Within PBEsol, KLi4NbO5 (P-1) (+3% biaxial strain in the (001) plane) is found to have a volume of 11 Å³ per atom. In experiments on unstrained CuAl0.5Ga0.5O2 (alloy, R-3m), the band gap is 2.84 eV (optical absorption). AlCu2GaO4 (P-3m1, trigonal) (-0.5% [11-20] uniaxial strain) was studied in PBEsol, where its calculated band gap equals 1.4 eV. InAlP2 (P3m1) (+1% biaxial strain in the (0001) plane, other dimensions held) was studied in PBE (remark: doubtful), where its mean electronic relative permittivity equals 9.395. CdMnTi2O6 (R3) (+0.75% biaxial strain in the (0001) plane) was studied in LDA, where its calculated band gap equals 1.4 eV. MgO3Zn2 (P3m1, trigonal) (at the lattice parameters of CdZn2O3) was studied in MACE-MPA-0 (machine-learned potential), where its shear modulus (Hill average) equals 42.01 GPa, its Young's modulus (Hill average) equals 103.7 GPa, its elastic constant C11 equals 127.9 GPa, its elastic constant C12 equals 44.31 GPa, its elastic constant C13 equals 26.47 GPa and its elastic constant C33 equals 135.2 GPa. Within SevenNet-l3i5 (machine-learned potential), LaLuNb2O8 (C2, monoclinic) is found to have a shear modulus (Hill average) of 42.86 GPa, a Young's modulus (Hill average) of 115.0 GPa, a Poisson's ratio (Hill average) of 0.342, a longitudinal speed of sound in a polycrystal of 5.214 km/s, a transverse speed of sound in a polycrystal of 2.554 km/s and an elastic Debye temperature of 361.2 K. Within PBEsol, CTaTi (P3m1, trigonal) is found to have a density of states within about 0.2 eV of the Fermi level of 0.967 states/eV per atom and a mean Fermi velocity of 2.699 10⁵ m/s. Within PBEsol, AsGaNSc (P3m1, trigonal) is found to have a calculated smallest direct gap of 1.339 eV. Within PBEsol, Au2LiRb (P4/mmm, tetragonal) (2 GPa) is found to have a lattice constant a of 3.240 Å, a lattice constant c of 7.802 Å, a density of 9.863 g/cm³, a mean distance to the nearest neighbour of 2.832 Å, a shortest distance from Au to its first shell of neighbours of 2.696 Å and a longest distance from Au to its first shell of neighbours of 2.842 Å. Within PBE, HfO6Sr2Ti (P4mm, tetragonal) is found to have a formation energy of -3.2 eV per atom. HfN3Nb2 (I4/mmm, tetragonal) was studied in MACE-MPA-0 (machine-learned potential), where its formation energy equals -1.3 eV per atom. An isolated sheet of C (uniaxial strain of +3% parallel to the shortest primitive vector, no Poisson relaxation) was studied in PET-MAD-S 1.6 (machine-learned potential) (remark: without LO-TO splitting), where its highest zone-center phonon frequency equals 1332 cm⁻¹. CSi3 (P3m1) was studied in PET-OMAD-S (machine-learned potential), where its volume equals 14 Å³ per atom. Within LDA, Ta2WMoSi8 (Cmm2) is found to have a volume of 14 Å³ per atom. Within MACE-MPA-0 (machine-learned potential), GeN4SiZn2 (P2_1, monoclinic) ((001) plane strained biaxially by -3%) is found to have an energy relative to the unstrained cell of 21.66 meV/atom and a mean in-plane stress, positive in tension of -10.32 GPa. Within PBEsol, β-PdZn (P4/mmm, tetragonal) is found to have an elastic Debye temperature of 337.4 K.